{"compound": "rhombohedral BiSbSe3", "space_group": "R3m, No. 160", "method": "SevenNet-l3i5+D3(BJ) (machine-learned potential)", "ΔE_f [eV atom⁻¹]": -0.3}
{"compound": "tetragonal ZrTiBa2O6", "space_group": "P4/mmm, No. 123", "method": "SevenNet-l3i5 (machine-learned potential)", "ΔE_f [eV atom⁻¹]": -3.1}
{"compound": "hexagonal Ga2SbCl", "space_group": "P-6m2, No. 187", "method": "LDA", "remark": "doubtful: it includes the strain energy of another functional's geometry", "ΔE_f [eV atom⁻¹]": -0.2}
{"compound": "monoclinic BiSn2Ni3Cu", "space_group": "Cm, No. 8", "method": "LDA", "remark": "doubtful: it includes the strain energy of another functional's geometry", "ΔE_f [eV atom⁻¹]": -0.1}
{"compound": "rhombohedral ZnCoO2", "space_group": "R-3m, No. 166", "system": "starting from the R-3m structure", "method": "PBE", "remark": "not the ground state", "ΔE_f [eV atom⁻¹]": -0.9}
{"compound": "hexagonal AgLa3", "space_group": "P63/mmc, No. 194", "method": "PBE", "remark": "doubtful: it includes the strain energy of another functional's geometry", "ΔE_f [eV atom⁻¹]": 0.0}
{"compound": "Li2PbPAs", "space_group": "P4mm", "method": "PET-MAD-S 1.6 (machine-learned potential)", "ΔE_f [eV atom⁻¹]": -0.2}
{"compound": "trigonal MoTaS2Se2", "space_group": "P3m1, No. 156", "method": "PET-OMAD-S (machine-learned potential)", "remark": "doubtful: it includes the strain energy of another functional's geometry", "ΔE_f [eV atom⁻¹]": -0.9}
{"compound": "rhombohedral GaNi3Li2", "space_group": "R-3m, No. 166", "method": "PET-OMat-S (machine-learned potential)", "ΔE_f [eV atom⁻¹]": -0.2}
{"compound": "trigonal Ge2SbGaS5", "space_group": "P3m1, No. 156", "method": "PET-OMat-S (machine-learned potential)", "remark": "doubtful: it includes the strain energy of another functional's geometry", "ΔE_f [eV atom⁻¹]": -0.3}
{"compound": "trigonal NaGe2", "space_group": "P-3m1, No. 164", "method": "PET-OMAD-S (machine-learned potential)", "ΔE_f [eV atom⁻¹]": -0.1}
{"compound": "trigonal K2Ge2CS", "space_group": "P3m1, No. 156", "method": "LDA", "ΔE_f [eV atom⁻¹]": 0.1}
{"compound": "orthorhombic Cu5NiTb", "space_group": "Pnma, No. 62", "method": "PBE", "ΔE_f [eV atom⁻¹]": -0.2}
{"compound": "hexagonal SnHgCaSe3", "space_group": "P-6, No. 174", "method": "PBE", "ΔE_f [eV atom⁻¹]": -0.6}
{"compound": "cubic Bi3Sr", "space_group": "Pm-3m, No. 221", "method": "rSCAN", "remark": "doubtful: it includes the strain energy of another functional's geometry", "ΔE_f [eV atom⁻¹]": -0.5}
{"compound": "tetragonal SnPbLa2O6", "space_group": "I4/m, No. 87", "method": "MACE-MPA-0 (machine-learned potential)", "ΔE_f [eV atom⁻¹]": -2.4}
{"compound": "tetragonal AlGaO3", "space_group": "I4/mcm, No. 140", "method": "r2SCAN", "ΔE_f [eV atom⁻¹]": -2.2}
{"compound": "HfN", "space_group": "P63/mmc", "system": "started as NiAs type", "lab value": "HfN (B1, Fm-3m): formation enthalpy -88.2 kcal/mol (298 K)", "method": "LDA", "remark": "doubtful: it includes the strain energy of another functional's geometry", "ΔE_f [eV atom⁻¹]": -1.9}
{"compound": "orthorhombic Al2B4N5As", "space_group": "Amm2, No. 38", "method": "rev-vdW-DF2", "ΔE_f [eV atom⁻¹]": -0.5}
{"compound": "orthorhombic TaBiSr2O6", "space_group": "Pmm2, No. 25", "method": "revPBE", "ΔE_f [eV atom⁻¹]": -2.3}
{"compound": "tetragonal GaPb", "space_group": "I-4m2, No. 119", "method": "RPBE", "remark": "doubtful: it includes the strain energy of another functional's geometry", "ΔE_f [eV atom⁻¹]": 0.2}
{"compound": "tetragonal ordered InCl0.5I0.5", "space_group": "P4/mmm, No. 123", "method": "r2SCAN", "ΔE_f [eV atom⁻¹]": -0.7}
{"compound": "monoclinic FeInZn3O6", "space_group": "Cm, No. 8", "method": "PBE+U", "ΔE_f [eV atom⁻¹]": -1.8}
{"compound": "tetragonal InPt2Fe", "space_group": "P4/mmm, No. 123", "method": "PBE", "ΔE_f [eV atom⁻¹]": -0.2}
{"compound": "cubic Fe15Cr8C6", "space_group": "Fm-3m, No. 225", "method": "PBE", "ΔE_f [eV atom⁻¹]": 0.0}
{"compound": "Sr2CaTa3O9", "space_group": "P4/mmm", "method": "LAK", "remark": "doubtful: it includes the strain energy of another functional's geometry", "ΔE_f [eV atom⁻¹]": -3.1}
{"compound": "orthorhombic Co3Ag", "space_group": "Pmmm, No. 47", "method": "PBEsol", "ΔE_f [eV atom⁻¹]": 0.3}
{"compound": "Ba3ZrPb2O9", "space_group": "P4/mmm", "method": "LDA", "remark": "doubtful: it includes the strain energy of another functional's geometry", "ΔE_f [eV atom⁻¹]": -2.6}
{"compound": "trigonal NbSiC2", "space_group": "P3m1, No. 156", "method": "LAK", "remark": "doubtful: it includes the strain energy of another functional's geometry", "ΔE_f [eV atom⁻¹]": 0.0}
{"compound": "BaCaTi2O6", "space_group": "P4/mmm", "method": "PBEsol", "ΔE_f [eV atom⁻¹]": -3.2}
{"compound": "hexagonal CoRhMn2Ge2", "space_group": "P-6m2, No. 187", "method": "optB88-vdW", "remark": "doubtful: it includes the strain energy of another functional's geometry", "ΔE_f [eV atom⁻¹]": -0.1}
{"compound": "hexagonal Sn3Zr5", "space_group": "P63/mcm, No. 193", "lab value": "formation enthalpy -569.6 kJ/mol, or -0.7379 eV/atom (direct synthesis calorimetry)", "method": "PBEsol", "ΔE_f [eV atom⁻¹]": -0.6}